{"formula": "Zr2PbO3", "sg": "P-6m2, hexagonal", "xc": "MACE-MPA-0 (machine-learned potential)", "remark": "doubtful: it relaxed to a cell whose proportions differ from the given one's by over 8%", "atomic volume [Å³/atom]": 17}
{"formula": "La2NiS4", "sg": "I4/mmm, tetragonal", "case": "-3% [001] uniaxial strain", "xc": "PBE", "atomic volume [Å³/atom]": 23}
{"formula": "LaYCuS4", "sg": "I4mm, tetragonal", "case": "at a pressure of 15 GPa", "xc": "PBEsol", "atomic volume [Å³/atom]": 17}
{"formula": "BaCaSn2O6", "sg": "P4mm, tetragonal", "xc": "vdW-DF-cx", "atomic volume [Å³/atom]": 14}
{"formula": "Ti2NbN3", "sg": "Pmmm, orthorhombic", "xc": "PBEsol", "atomic volume [Å³/atom]": 10}
{"formula": "CsCl-type LiCl", "xc": "optB86b-vdW", "atomic volume [Å³/atom]": 17, "experimental value": "LiCl (Fm-3m): volume 17.00 Å³/atom (diffraction)"}
{"formula": "MgCdS2", "sg": "R-3m, rhombohedral", "xc": "WC", "atomic volume [Å³/atom]": 19}
{"formula": "face-centered cubic Sc", "xc": "PBE", "atomic volume [Å³/atom]": 25, "experimental value": "volume 23.41 Å³/atom (diffraction)"}
{"formula": "CaMg2Bi2", "sg": "P-3m1, trigonal", "xc": "r2SCAN", "atomic volume [Å³/atom]": 30, "experimental value": "volume 29.57 Å³/atom (173 K, diffraction)"}
{"formula": "CuGaO2", "sg": "I4mm, tetragonal", "case": "at a pressure of 8 GPa", "xc": "PBE+D3(BJ)", "atomic volume [Å³/atom]": 12, "experimental value": "CuGaO2 (R-3m) at ambient pressure: volume 11.32 Å³/atom (diffraction)"}
{"formula": "Ca2Pb3Sn3", "sg": "P-4m2", "xc": "PET-MAD-S 1.6 (machine-learned potential)", "atomic volume [Å³/atom]": 28}
{"formula": "Ni4In3Al3", "sg": "P2/m, monoclinic", "case": "-2.4% [100] uniaxial strain", "xc": "MACE-MPA-0 (machine-learned potential)", "atomic volume [Å³/atom]": 16}
{"formula": "L12 Fe3Ge", "xc": "r2SCAN", "remark": "doubtful", "atomic volume [Å³/atom]": 12, "experimental value": "Fe3Ge (P63/mmc): volume 12.21 Å³/atom (diffraction)"}
{"formula": "CaAl2TiO6", "sg": "I-42m, tetragonal", "xc": "PBEsol+U", "atomic volume [Å³/atom]": 10}
{"formula": "SiC", "sg": "P63mc, hexagonal", "case": "biaxially strained by +1.6% in the (0001) plane", "xc": "PBE", "atomic volume [Å³/atom]": 11, "experimental value": "unstrained SiC (R3m): volume 10.36 Å³/atom (diffraction)"}
{"formula": "GeTiO4", "sg": "I41md", "xc": "PBE", "atomic volume [Å³/atom]": 10}
{"formula": "WMo2VS8", "sg": "Pmm2, orthorhombic", "xc": "r²SCAN+rVV10", "atomic volume [Å³/atom]": 18}
{"formula": "Cu2O", "sg": "Fm-3m, cubic", "xc": "PBE", "atomic volume [Å³/atom]": 12, "experimental value": "Cu2O (Pn-3m): volume 12.97 Å³/atom (diffraction)"}
{"formula": "Sn4GeSi7", "sg": "Pm", "xc": "PBEsol", "atomic volume [Å³/atom]": 25}
{"formula": "GdCoGe", "sg": "Pnma, orthorhombic", "xc": "PBE+U", "atomic volume [Å³/atom]": 18}
{"formula": "Ti3Pb2S2", "sg": "R-3m, rhombohedral", "xc": "PBEsol", "atomic volume [Å³/atom]": 20}
{"formula": "Cu2NF", "sg": "P-4m2, tetragonal", "xc": "PET-MAD-S 1.6 (machine-learned potential)", "atomic volume [Å³/atom]": 11}
{"formula": "cubic SrTiO3", "xc": "PET-MAD-S 1.6 (machine-learned potential)", "atomic volume [Å³/atom]": 12, "experimental value": "volume 11.85 Å³/atom (diffraction)"}
{"formula": "Pt2Al9", "sg": "P21/c, monoclinic", "case": "biaxially strained by +0.75% in the (001) plane", "xc": "PBEsol", "atomic volume [Å³/atom]": 16}
{"formula": "NbW3Se6Te2", "sg": "Pm", "case": "-0.8% uniaxial strain along [010]", "xc": "optB88-vdW", "atomic volume [Å³/atom]": 23}
{"formula": "ScAlN2", "sg": "R3m, rhombohedral", "xc": "LDA", "atomic volume [Å³/atom]": 12}
{"formula": "BaCd2P2", "sg": "P-3m1, trigonal", "xc": "PBE", "atomic volume [Å³/atom]": 26}
{"formula": "SnSb2Te4", "sg": "R-3m, rhombohedral", "xc": "LDA", "atomic volume [Å³/atom]": 31, "experimental value": "volume 31.94 Å³/atom (diffraction)"}
{"formula": "Bi2Sb2Se3Te3", "sg": "Cm, monoclinic", "case": "at a pressure of 3 GPa", "xc": "PET-MAD-S 1.6+D3(BJ) (machine-learned potential)", "atomic volume [Å³/atom]": 29}
{"formula": "Al2PSb", "sg": "R3m", "case": "at 0.5 GPa", "xc": "RPBE", "atomic volume [Å³/atom]": 26}
{"formula": "Ta2MoOs", "sg": "Fm-3m, cubic", "case": "biaxially strained by +3% in the (001) plane", "xc": "PBE", "atomic volume [Å³/atom]": 17}
{"formula": "CsRbHfF6", "sg": "P3m1, trigonal", "xc": "PBEsol", "atomic volume [Å³/atom]": 18}